Simulation summary

compound	space group	case	functional	remark	result	lab value
AgCd₂GaS₂Se₂	Cm, no. 8	-	r²SCAN	-	unit-cell edge length a 15.10 Å; unit-cell parameter b 4.075 Å; c-axis length 7.269 Å	-
HfAgGe₂	P4/nmm, no. 129	Sn_Ge center (next to 4 Ge and 4 Hf), 1 in 16	r²SCAN	-	unit-cell edge length a 3.863 Å; c-axis length 9.620 Å; mean dopant–neighbour distance over the 8 closest atoms 2.880 Å; change in average atomic volume 1.170 %	-
Mg₃Cd₃S₄Te₂	P3m1, no. 156	Se_Te center (next to 1 Cd and 3 Mg), 1 in 8	r²SCAN	-	unit-cell edge length a 4.235 Å; c-axis length 20.84 Å; mean dopant–neighbour distance over the 4 closest atoms 2.580 Å; change in average atomic volume -1.010 %	-
lithium hexatitanate (Li₂Ti₆O₁₃)	C2/m, no. 12	-	r²SCAN	-	unit-cell edge length a 15.38 Å; unit-cell parameter b 3.744 Å; c-axis length 9.163 Å	a = 15.35, b = 3.753, c = 9.146 Å (295 K, neutron powder diffraction, on the paper's own axes)
Ni₃Sb₂As₂	P2₁/c, no. 14	Ag_Ni center (8-fold site), 1 in 12	r²SCAN	-	unit-cell edge length a 6.163 Å; unit-cell parameter b 6.441 Å; c-axis length 6.428 Å; mean dopant–neighbour distance over the 8 closest atoms 2.711 Å; change in average atomic volume 2.565 %	-
Ni₇Cu₂	P-62m, no. 189	-	GGA-PBEsol	-	unit-cell edge length a 6.766 Å; c-axis length 2.419 Å; mass density 9.314 g/cm^3; mean nearest-neighbor separation 2.382 Å; smallest interatomic separation 2.362 Å	-
α-OsP4	P21/c	Mn substituting for Os, 1 in 6	r²SCAN	-	unit-cell edge length a 4.690 Å; unit-cell parameter b 4.687 Å; c-axis length 7.119 Å; mean dopant–neighbour distance over the 6 closest atoms 2.365 Å; change in average atomic volume -0.561 %	-
rock-salt indium monotelluride	-	Pb_In center, 1 in 16	r²SCAN	-	unit-cell edge length a 6.250 Å; mean dopant–neighbour distance over the 6 closest atoms 3.183 Å; change in average atomic volume 1.064 %	-
CaTa₄O₁₁	P6₃22, no. 182	Zr_Ta center (site 2 of 2), 1 in 8	HSE	-	unit-cell edge length a 6.297 Å; c-axis length 12.27 Å; mean dopant–neighbour distance over the 6 closest atoms 2.080 Å; change in average atomic volume 2.291 %	-
MgV₂O₄	I4₁/amd, no. 141	Ni_V center, 1 in 8	r²SCAN	-	unit-cell edge length a 5.888 Å; c-axis length 8.488 Å; mean dopant–neighbour distance over the 6 closest atoms 2.070 Å; change in average atomic volume 0.114 %	-
monoclinic Y2C3N6	C2/m	Mn incorporated on the Y sublattice, 25% Mn doping	r²SCAN	-	unit-cell edge length a 14.49 Å; unit-cell parameter b 3.668 Å; c-axis length 5.210 Å; mean dopant–neighbour distance over the 7 closest atoms 2.289 Å; change in average atomic volume -3.013 %	-
PtPd₂Ag₆	C2/m, no. 12	Au_Ag center (next to 8 Ag, 1 Pd and 3 Pt), 16.7% Au	r²SCAN	-	unit-cell edge length a 8.964 Å; unit-cell parameter b 4.051 Å; c-axis length 8.570 Å; mean dopant–neighbour distance over the 12 closest atoms 2.865 Å; change in average atomic volume 0.256 %	-
NiCu₅	Amm2, no. 38	-	r²SCAN	-	unit-cell edge length a 4.125 Å; unit-cell parameter b 2.518 Å; c-axis length 12.99 Å	-
Sc6Ru5Fe	C2/m	Pd substituting for Ru (site 1 of 3), 1 in 10	r²SCAN	doubtful: the cells may be in different spin or electronic states, so their differences needn't come from the stated change	unit-cell edge length a 7.894 Å; unit-cell parameter b 13.61 Å; c-axis length 4.507 Å	-
rock-salt indium monoselenide	-	Na_In center, 1 in 16	r²SCAN	-	unit-cell edge length a 5.844 Å; mean dopant–neighbour distance over the 6 closest atoms 2.944 Å; change in average atomic volume -1.041 %	-
LaSc₅Al₄	P4/mmm, no. 123	Sr_La center, 1 in 4	r²SCAN	-	unit-cell edge length a 3.381 Å; c-axis length 18.97 Å; mean dopant–neighbour distance over the 12 closest atoms 3.552 Å; change in average atomic volume 1.056 %	-
LiThNSe	R-3m, no. 166	Cd_Li center, 1 in 8	r²SCAN	-	unit-cell edge length a 4.088 Å; c-axis length 32.37 Å; mean dopant–neighbour distance over the 7 closest atoms 2.802 Å; change in average atomic volume 2.100 %	-
Li₃RhH₄	Cmcm, no. 63	-	r²SCAN	-	unit-cell edge length a 3.748 Å; unit-cell parameter b 8.893 Å; c-axis length 8.787 Å	-
bis(hydrazine)manganese(II) chloride (MnN₄H₈Cl₂)	C2/m, no. 12	-	HSE	-	unit-cell edge length a 9.117 Å; unit-cell parameter b 8.284 Å; c-axis length 4.307 Å	-
Ga7AlTe3Se5	P3m1	Cl substituting for Se (site 4 of 5), 20% Cl	r2SCAN+D3(BJ)	-	unit-cell edge length a 3.890 Å; c-axis length 32.59 Å; change in average atomic volume -1.050 %	-
HfRhSi	-	(100)-oriented slab, about 13 Å thick	GGA-PBEsol	-	unit-cell edge length a 3.885 Å; unit-cell parameter b 7.372 Å; mean nearest-neighbor separation 2.488 Å; distance between the outermost atomic planes 12.13 Å	-
ZrSe3	P21/m	-	r2SCAN+D3(BJ)	-	unit-cell edge length a 5.426 Å; unit-cell parameter b 3.759 Å; c-axis length 9.476 Å; mass density 5.687 g/cm^3; mean nearest-neighbor separation 2.540 Å; β (conventional cell) 97.46 deg	a = 5.415, b = 3.753, c = 9.473 Å (295 K, powder X-ray diffraction, on the paper's own axes)
CdSn₅O₆	P1, no. 1	Sb_Sn center (site 3 of 5), 1 in 15	r2SCAN+D3(BJ)	doubtful: the cell may not be fully relaxed	unit-cell edge length a 5.363 Å; unit-cell parameter b 5.893 Å; c-axis length 7.403 Å; change in average atomic volume -0.669 %	-
PdAgTl₂Cl₆	Fm-3m, no. 225	-	r²SCAN	-	unit-cell edge length a 10.01 Å	-